DFT results

Au2Ag2SnSb (R3m); r2SCAN+SOC; DOS near E<sub>F</sub> (about ±0.2 eV): 0.312 states/eV per atom
Ag<sub>2</sub>ScGe (P4/mmm, No. 123); PBEsol; crystal density: 7.856 g/cm³; ⟨d<sub>NN</sub>⟩: 2.817 angstrom; lattice constant a: 3.984 angstrom; cell length c: 4.440 angstrom; average distance from the Ag site to its 12 nearest neighbors: 2.927 angstrom
CaAg2 (Imma), -1.5% biaxial strain in the (010) plane; r2SCAN; lattice constant a: 4.608 angstrom; cell length b: 7.380 angstrom; cell length c: 7.992 angstrom; crystal density: 6.252 g/cm³; ⟨d<sub>NN</sub>⟩: 2.866 angstrom; minimum first-shell distance around Ag: 2.703 angstrom [experiment: CaAg2 (Imma): a = 4.68, b = 7.26, c = 8.14 Å (diffraction, on the paper's own axes)]
La<sub>2</sub>InCuSi<sub>2</sub> (P-6m2, No. 187), using the La<sub>2</sub>AgCuSi<sub>2</sub> cell parameters; vdW-DF3-opt2; DOS near E<sub>F</sub> (about ±0.2 eV): 0.727 states/eV per atom
CaAg2In (Fm-3m), at 1.5 GPa; r2SCAN; lowest optical phonon frequency at Γ (imaginary shown as negative): 72.42 1/cm
IrGa (P6<sub>3</sub>/mmc, No. 194); PBEsol; computed band gap: 0.00 eV
LiAg<sub>2</sub>AlF<sub>6</sub> (Fm-3m, No. 225); PET-MAD-S 1.6 (machine-learned potential); Hill shear modulus: 32.39 GPa; E<sub>VRH</sub>: 85.48 GPa; elastic tensor component C<sub>11</sub>: 110.4 GPa; elastic tensor component C<sub>12</sub>: 63.17 GPa; elastic tensor component C<sub>44</sub>: 40.06 GPa; ν<sub>VRH</sub>: 0.319
beta-Ga<sub>2</sub>O<sub>3</sub>, +2% [010] uniaxial strain; r2SCAN; longest O bond length in the first coordination shell: 2.103 angstrom; mean transverse strain ε<sub>trans</sub>: -0.544 %
HfZrNiS4 (Cm), +1% biaxial strain in the (001) plane; r2SCAN; elastic strain energy: 2.034 meV per atom; half-trace of the in-plane stress tensor (compression negative): 1.681 GPa
VFe<sub>2</sub>Rh (I4/mmm, No. 139); vdW-DF-cx+SOC (remark: doubtful); total magnetic moment per atom: 0.45 μB/atom
CaSnTe<sub>2</sub> (P4/mmm, No. 123); r2SCAN; hole conductivity effective mass (directional harmonic mean): 0.048 m_e
ZrTe<sub>2</sub>S<sub>6</sub> (C2/m, No. 12), ε<sub>biax</sub> = -2% in the (001) plane; PET-OMat-S+D3(BJ) (machine-learned potential) (remark: without LO-TO splitting); highest-frequency Γ mode without LO–TO splitting: 314 1/cm